First-principles data

Q: What does r²SCAN+D4 give for monoclinic Te6O11Cl2 (space group P21, #4)?
A: The atomic volume is 17.1 Å³/atom.
Measurements on Te6O11Cl2 (P21/m) find a volume of 16.12 Å³/atom (diffraction).

Task: estimate the r2SCAN meta-GGA result for hexagonal TlCdLa (space group P-62m, #189).
Answer: net magnetization 0.00 μB per atom